HSE06 hybrid DFT gives CdZn4Se5 (I-4m2) a volume of 24.3 Å³ per atom. r²SCAN+rVV10 gives Zr6ON2 (P-31m) a volume of 15.9 Å³ per atom. r²SCAN+rVV10 gives InTeSe (C2/m, No. 12) a volume of 32.8 Å³ per atom. r2SCAN meta-GGA predicts that PdCr7N16 (P-6m2) has a volume of 8.6 Å³ per atom. r2SCAN meta-GGA gives Pd5MnGe (P4/mmm, No. 123) a volume of 15.5 Å³ per atom. r2SCAN meta-GGA predicts that Rh2Nb (Cmmm, No. 65) has a volume of 14.9 Å³ per atom. r2SCAN meta-GGA gives Ga2Au5 (C2/c, No. 15) a volume of 18.1 Å³ per atom. r2SCAN meta-GGA gives Cu15Si4-type Li15Ge4 a volume of 16.0 Å³ per atom. PBE0 predicts that orthorhombic ScLaO3 has a volume of 13.2 Å³ per atom. When it is measured, the volume is 13.31 Å³/atom (diffraction). r2SCAN meta-GGA predicts that stillwellite (CeSiBO5) (P31, No. 144) has a volume of 11.3 Å³ per atom. Measurements on CeSiBO5 (P31) find a volume of 11.34 Å³/atom (diffraction). HSE06 hybrid DFT gives Ca2AlO3Br (P4/nmm) a volume of 15.5 Å³ per atom. r²SCAN+rVV10 gives BiSnO2Br (Cmcm) a volume of 19.2 Å³ per atom. r²SCAN+rVV10 gives 2H-TaS2 (P63/mmc, No. 194) a volume of 19.5 Å³ per atom. Measurements on it find a volume of 19.18 Å³/atom (diffraction). r2SCAN meta-GGA predicts that In3AsP2 (Cc) has a volume of 26.6 Å³ per atom. r²SCAN+rVV10 predicts that Cu5Er4K3Te10 (Pmn21, No. 31) has a volume of 27.9 Å³ per atom. r2SCAN meta-GGA gives Pt3Pd2Sr (P6/mmm, No. 191) a volume of 18.5 Å³ per atom.